Compound	Space group	System	measured	Method	Result
Na6WO4(O2)2	Fd-3m	-	-	r2SCAN	calculated density 2.93 g/cm3; E_compound − E_competing phases 294 meV/atom; cohesion energy 3.96 eV atom⁻¹
CsCl-type LiPd	Pm-3m	compare: elements	volume 13.19 Å³/atom (diffraction)	PBEsol	PBEsol equilibrium volume 12.69 Å3/atom; PBEsol formation enthalpy ΔHf at 0 K -0.360 eV atom⁻¹
Ti4Be2C5	P-3m1	-	-	r2SCAN	modulus of elasticity in shear 209 GPa; Young's modulus 491 GPa
RbGaPo2	I4/mcm	-	-	HSE06	computed minimum vertical gap between the valence and conduction bands 1.48 eV; computed Eg (with SOC) 0.50 eV; calculated density 6.31 g/cm3; E_compound − E_competing phases 12 meV/atom
(201) Ba24RhSb5I30 surface	C2/m	-	-	r2SCAN	surface formation energy 0.14 J m-2
AgIn(SO4)2	C2/m	-	-	r2SCANh	formation enthalpy -1.44 eV atom⁻¹
Zn2Mo3O8	P63mc	-	volume 10.94 Å³/atom (diffraction)	r2SCAN+rVV10	atomic volume 10.9 Å3/atom
TaPd5Te2	I4/mmm	-	-	r2SCAN	atomic volume 19.8 Å3/atom